Simulation summary

GaCuTi4N2 in P-6m2, no. 187 by DFT (LDA) => N(E) within ~0.2 eV of EF 0.619 states/eV per atom
CuNiHfMg(110) surface in F-43m, no. 216, 4.4 Å thin film by DFT-r2SCAN => N(E) within ~0.2 eV of EF 0.833 states/eV per atom
RuCr2V3 in P4/mmm, no. 123 by DFT-HSE06 => N(E) within ~0.2 eV of EF 0.550 states/eV per atom
SnTaS4 in P2_1/m, no. 11, 2D sheet, N = 2 layers by r2SCAN+rVV10 => N(E) within ~0.2 eV of EF 0.222 states/eV per atom
Sc5SbTe4(001) surface in I4/m, no. 87, 8.7 Å thin film by DFT-PBEsol => N(E) within ~0.2 eV of EF 0.649 states/eV per atom
PtRh2(100) surface in I4/mmm, no. 139, 8.1 Å thin film by WC => N(E) within ~0.2 eV of EF 1.860 states/eV per atom
MgYAl4, (100) film, about 9 Å thick ({11-20} on the underlying hexagonal axes) by DFT-PBEsol => N(E) within ~0.2 eV of EF 0.500 states/eV per atom
MgRuIrGe in F-43m, (110) surface, 6.4 Å film by DFT-r2SCAN => N(E) within ~0.2 eV of EF 0.674 states/eV per atom
Ru4Ni3 in C2/m, (001) surface, 15.2 Å film by r2SCAN+rVV10 => N(E) within ~0.2 eV of EF 1.083 states/eV per atom
Ag4Au, (001)-oriented slab, ~10 Å thick ({100} of the parent cubic lattice) by mBEEF => N(E) within ~0.2 eV of EF 0.253 states/eV per atom
In3CuAg4(11-20) surface in P3m1, no. 156, 7.7 Å thin film by DFT-HSE06 (remark: doubtful) => N(E) within ~0.2 eV of EF 0.317 states/eV per atom
Zn5Pd4Zr(110) surface in P4/mmm, no. 123, 6.5 Å thin film by HSE12s (remark: doubtful) => N(E) within ~0.2 eV of EF 0.299 states/eV per atom
Ba3Au4, (010) film, about 12 Å thick, with Ag for the outermost Au by DFT-r2SCAN => N(E) within ~0.2 eV of EF 0.585 states/eV per atom
Sn3Te(110) surface in P4/mmm, no. 123, 12.3 Å thin film by r2SCAN+SOC (remark: doubtful) => N(E) within ~0.2 eV of EF 0.440 states/eV per atom
Y4SiSe3(100) surface in I4/mmm, no. 139, 5.7 Å thin film by SG4 (remark: doubtful) => N(E) within ~0.2 eV of EF 0.400 states/eV per atom
Al7Ag3, (110)-oriented slab, ~12 Å slab cut parallel to {551} of the cubic parent structure, with Co occupying the outermost Al sites by DFT-HSE06 => N(E) within ~0.2 eV of EF 0.252 states/eV per atom, DOS spin polarization near EF -1.74 %, maximum local spin moment 1.942 μB
TaCo2Al in Fm-3m by DFT-HSE06 => N(E) within ~0.2 eV of EF 0.144 states/eV per atom, DOS spin polarization near EF 90.55 %, maximum local spin moment 1.364 μB [measured: ordered moment = 0.75 μB (for Co)]
Mo2VC2 in R-3m, no. 166 by DFT-r2SCAN => N(E) within ~0.2 eV of EF 0.526 states/eV per atom
Rh5Ge3 in Pbam, (100) surface, 5.4 Å film by DFT-r2SCAN => N(E) within ~0.2 eV of EF 0.828 states/eV per atom
CaMg6Zn6 in P6/mmm, (10-11) surface, 8.4 Å film by r2SCAN+D3(BJ)-ATM (remark: doubtful) => N(E) within ~0.2 eV of EF 0.365 states/eV per atom
Bi3In2Ca2(100) surface in C2/m, no. 12, 8.1 Å thin film by EV93 => N(E) within ~0.2 eV of EF 0.663 states/eV per atom
GaZnCuIr in I-4m2, no. 119 by DFT-PBEsol => N(E) within ~0.2 eV of EF 0.308 states/eV per atom, mean carrier speed at the Fermi energy 7.234 10⁵ m/s, arithmetic mean of the Voigt and Reuss shear moduli 59.13 GPa, modulus of elasticity (Hill average) 160.6 GPa, C11 236.4 GPa, C12 152.2 GPa
Co4Ga3Al in P4/mmm, (110) surface, 10.0 Å film by DFT (LDA) => N(E) within ~0.2 eV of EF 0.623 states/eV per atom
IrNi4Zn5 in P4/mmm by DFT-r2SCAN => N(E) within ~0.2 eV of EF 0.401 states/eV per atom
AlYC(110) surface in Cmcm, no. 63, 16.2 Å thin film by DFT-r2SCAN => N(E) within ~0.2 eV of EF 0.378 states/eV per atom
Ru5Cr8, (10-11)-oriented slab, ~8 Å thick, outermost Cr replaced by Ta by DFT (LDA) => N(E) within ~0.2 eV of EF 1.247 states/eV per atom
PdMnTe4(010) surface in C2/m, no. 12, 6.0 Å thin film by HLE17 => N(E) within ~0.2 eV of EF 0.454 states/eV per atom, DOS spin polarization near EF 19.84 %, maximum local spin moment 4.243 μB
Ni3Pd(110) surface in P4/mmm, no. 123, 5.5 Å thin film by DFT-PBEsol => N(E) within ~0.2 eV of EF 1.647 states/eV per atom, DOS spin polarization near EF -74.50 %, maximum local spin moment 0.808 μB
ZnIrScY in F-43m, no. 216 by DFT-r2SCAN => N(E) within ~0.2 eV of EF 0.525 states/eV per atom, mean carrier speed at the Fermi energy 5.789 10⁵ m/s
Ni3AgSn3 in Cm, (010) surface, 6.1 Å film by HISS => N(E) within ~0.2 eV of EF 0.351 states/eV per atom
Cu2AgMg(100) surface in I4/mmm, no. 139, 3.8 Å thin film by SCAN+rVV10 => N(E) within ~0.2 eV of EF 0.418 states/eV per atom
TaPt in P4/mmm, (101) surface, 18.4 Å film by LDA (VWN) => N(E) within ~0.2 eV of EF 0.714 states/eV per atom